When unstrained MnS2 (Pa-3) is measured, the band gap is 2.0 eV (approximate value quoted from Zhou et al.).
Q: What does PBEsol give for MnS2 in Fd-3m, no. 227 (+1.5% strain along the [111] axis, no transverse cell relaxation)?
A: The theoretical band gap is 0.00 eV.

Q: What does PBEsol give for Lu2TiAlO6 in I4/m?
A: The net moment is 0.09 μB per atom.

Q: What does LDA give for Al2PAs in P3m1?
A: The bulk modulus is 81 GPa.

Q: What does PBE+D3(BJ) give for AlB5P6 in P-62m?
A: The volume is 16.3 Å³ per atom.

Q: What does RPBE give for HfCu in Pm-3m, no. 221?
A: The volume is 17.4 Å³ per atom.

Q: What does r2SCAN+rVV10 give for HfZrS4 in P-3m1?
A: The volume is 22.5 Å³ per atom.

In the lab, CaF2 (fluorite, Fm-3m) at ambient pressure shows a highest zone-centre phonon of 323 cm⁻¹ (single crystal, 300 K, Raman spectroscopy).
Task: estimate the PET-OMAD-S+D3(BJ) (machine-learned potential) result for CaF2 in P42/mnm (at 2.5 GPa) (remark: without LO-TO splitting).
Answer: top optical phonon 461 cm⁻¹

Q: What does PBE give for HfGeO4 in Pmn21, no. 31?
A: The energy of formation is -2.53 eV per atom.

Task: estimate the PBE result for NdNi5Sn in P63/mmc.
Answer: energy of formation -0.33 eV per atom

Task: estimate the r²SCAN result for a two-dimensional (2D) nanosheet of Bi2S3 (under an in-plane biaxial strain of -2%).
Answer: mean electron mass 0.17 electron masses

Task: estimate the revPBE result for Bi2ScLaO6 in R3, no. 146.
Answer: theoretical band gap 3.12 eV

Q: What does HSE06@PBE give for In3P2As in Cm, no. 8 (Cm site ordering, fraction of unlike pairs = 39%)?
A: The theoretical band gap is 0.91 eV.

Q: What does PBE give for GeHf3O8 in P312, no. 149?
A: The mean electron mass is 0.68 electron masses.

Task: estimate the PBEsol result for NbLiCl6 in R-3, no. 148.
Answer: elastic constant C13 8.78 GPa, elastic constant C33 37.24 GPa, elastic constant C44 11.38 GPa, Poisson's ratio (Hill average) 0.203, longitudinal speed of sound in a polycrystal 3.180 km/s and transverse speed of sound in a polycrystal 1.942 km/s

Measurements on Sc2O3 (Ia-3) find a density of 3.86 g/cm³ (calculated theoretical (pore-free) density) and a = 9.845 Å (cubic).
Task: estimate the PBEsol result for cubic Sc2O3 in Ia-3.
Answer: density 3.907 g/cm³, mean distance to the nearest neighbour 2.080 Å, lattice constant a 9.788 Å and mean distance from the Sc site to its 6 nearest neighbours 2.109 Å

Q: What does PBEsol give for Sn2FeNaO6 in C2/c, no. 15 (+0.8% biaxial strain parallel to (001)) (remark: not the ground state)?
A: The largest spin moment on one atom is 3.979 μB, the energy relative to the unstrained cell is 0.374 meV/atom and the mean in-plane stress, positive in tension is 0.720 GPa.

Q: What does r²SCAN give for TiNbO4 in Cmmm (remark: doubtful: it includes the strain energy of another functional's geometry)?
A: The energy of formation is -3.09 eV per atom.

Q: What does PBEsol give for CuCoFe2 in Pmmm, no. 47 (using the Fe2CoPd cell parameters)?
A: The density of states within about 0.2 eV of the Fermi level is 1.003 states/eV per atom, the mean Fermi velocity is 2.475 10⁵ m/s, the spin polarisation near the Fermi level is -66.73 % and the largest spin moment on one atom is 2.655 μB.

Task: estimate the r²SCAN result for glaserite-type NaK3Se2O8 (uniaxial [1-100] strain of +3%).
Answer: mean electron mass 0.56 electron masses

Q: What does MACE-MPA-0 (machine-learned potential) give for Au2Th in P6/mmm, no. 191 (at a pressure of 3 GPa)?
A: The shear modulus (Hill average) is 35.72 GPa, the Young's modulus (Hill average) is 98.79 GPa, the elastic constant C11 is 226.9 GPa, the elastic constant C12 is 149.9 GPa, the elastic constant C13 is 97.23 GPa and the elastic constant C33 is 163.7 GPa.

Q: What does PBE give for InBAsSb in P3m1 (remark: without LO-TO splitting)?
A: The top optical phonon is 563 cm⁻¹.

Task: estimate the PET-OMAD-S (machine-learned potential) result for PdPtTe4 in P21/c, no. 14.
Answer: volume 23.8 Å³ per atom

Task: estimate the PET-OMat-S (machine-learned potential) result for Fe3Ni2Pt in P3m1, no. 156.
Answer: bulk modulus 179 GPa

Q: What does PBE give for NbInBa2O6 in P4/mmm, no. 123 (at a pressure of 6 GPa)?
A: The volume is 14.3 Å³ per atom.